Q: What does HSE06 give for RbCsCd<sub>2</sub>As<sub>2</sub> [P-3m1] (fixed RbCsZn<sub>2</sub>As<sub>2</sub> cell)?
A: The lowest optical phonon at the zone centre (negative if imaginary) is 16.54 cm⁻¹.

Task: estimate the PET-OMAD-S (machine-learned potential) result for Cu<sub>3</sub>TiS<sub>2</sub>Te<sub>2</sub> [Cmm2].
Answer: shear modulus (Hill average) 17.09 GPa, Young's modulus (Hill average) 44.08 GPa, Poisson's ratio (Hill average) 0.290, longitudinal speed of sound in a polycrystal 3.298 km/s, transverse speed of sound in a polycrystal 1.794 km/s and elastic Debye temperature 213.3 K

Task: estimate the PET-MAD-S 1.6 (machine-learned potential) result for K2Mg2AsSb [P4mm].
Answer: mean lattice thermal conductivity at 300 K 3.056 W/(m K), lattice thermal conductivity across the c axis at 300 K 3.962 W/(m K), lattice thermal conductivity along the c axis at 300 K 1.243 W/(m K) and mean lattice thermal conductivity at 300 K with a single isotope of each element 3.095 W/(m K)

Q: What does PET-MAD-S 1.6 (machine-learned potential) give for SrGeCl [R-3m]?
A: The volume is 28.4 Å³/atom.

Q: What does PBEsol+SOC give for Ti<sub>3</sub>NbCu<sub>2</sub> [P4/mmm] (fixed Ti<sub>3</sub>NbPd<sub>2</sub> cell)?
A: The density of states within about 0.2 eV of the Fermi level is 1.363 states/eV per atom, the largest spin moment on one atom is 0.550 μB and the largest orbital moment on one atom, in size is 0.003 μB.

Task: estimate the PBEsol result for ZnCd<sub>3</sub>S<sub>4</sub> [I-42m] (remark: doubtful).
Answer: mean electronic relative permittivity 6.359 and long-wavelength refractive index (mean over directions) 2.522

Q: What does LDA give for Tl<sub>2</sub>MgF<sub>4</sub> [I4/mmm]?
A: The hole mass (harmonic mean over directions) is 0.839 m_e.

Task: estimate the r2SCAN+SOC result for Lu<sub>3</sub>C<sub>2</sub> [P-3m1] (fixed Y<sub>3</sub>C<sub>2</sub> cell).
Answer: density of states within about 0.2 eV of the Fermi level 0.266 states/eV per atom

Q: What does HSE06 give for ceria (CeO2) [Fm-3m] (+1.5% biaxial strain in the (111) plane)?
A: The calculated smallest direct gap is 3.723 eV, the energy relative to the unstrained cell is 4.017 meV/atom and the mean in-plane stress, positive in tension is 3.343 GPa.
When unstrained CeO2 (fluorite, Fm-3m) is measured, the smallest direct gap is 3.37 eV (powder, diffuse reflectance).

Task: estimate the PBEsol result for MgCdZn<sub>2</sub>TeS<sub>3</sub> [Cm].
Answer: calculated band gap 1.15 eV

Q: What does mBEEF give for TaW<sub>3</sub> [Immm]?
A: The formation energy is -0.10 eV/atom.

Q: What does MACE-MPA-0 (machine-learned potential) give for TiPtHg [P4/nmm]?
A: The shear modulus (Hill average) is 27.34 GPa, the Young's modulus (Hill average) is 74.68 GPa, the elastic constant C11 is 120.5 GPa, the elastic constant C12 is 98.49 GPa, the elastic constant C13 is 81.49 GPa and the elastic constant C33 is 94.12 GPa.

Task: estimate the TPSS result for tungsten phosphide [I4<sub>1</sub>md].
Answer: volume 14.4 Å³/atom
Experiment gives WP (Pnma) a volume of 14.39 Å³/atom (diffraction).

Q: What does HSE06 give for V2MoRu [P4/mmm]?
A: The volume is 13.6 Å³/atom.

Q: What does r2SCAN give for V<sub>6</sub>AlGe [Amm2]?
A: The electron-phonon coupling constant λ is 0.519 and the electrons' mean free path at 300 K is 2.325 nm.

Q: What does PBEsol give for TiIrGe [P-6m2] (ε_[0001] = +0.75%, uniaxial)?
A: The volume is 14.8 Å³/atom.

Task: estimate the rVV10 result for lead(II) oxide [Pnma] (remark: without LO-TO splitting).
Answer: highest zone-center phonon 470 cm-1

Q: What does HSE06 give for CaMgAgGa [F-43m]?
A: The density of states within about 0.2 eV of the Fermi level is 0.389 states/eV per atom and the mean Fermi velocity is 8.586 10⁵ m/s.

Q: What does HSE06 give for TaFeIr<sub>2</sub> [I-4m2] (remark: not the ground state)?
A: The lowest optical phonon at the zone centre (negative if imaginary) is 108.5 cm⁻¹.

Q: What does rev-vdW-DF2 give for SrMgZnGa<sub>2</sub> [I-4m2] (+0.75% isotropic strain within the (110) plane)?
A: The volume is 22.2 Å³/atom.

Q: What does r2SCAN give for RuCd<sub>2</sub> [P4/mmm]?
A: The lowest optical phonon at the zone centre (negative if imaginary) is 67.03 cm⁻¹.

Task: estimate the PET-OMAD-S (machine-learned potential) result for HfTi2AlC4 [Pmmm] (remark: without LO-TO splitting).
Answer: highest zone-center phonon 675 cm-1

Task: estimate the r2SCAN result for CuGaSn [F-43m].
Answer: bulk modulus 78 GPa

Q: What does PBEsol give for MgCa<sub>3</sub>O<sub>4</sub> [P-43m] (fixed MgCd<sub>3</sub>O<sub>4</sub> cell)?
A: The calculated band gap is 3.06 eV.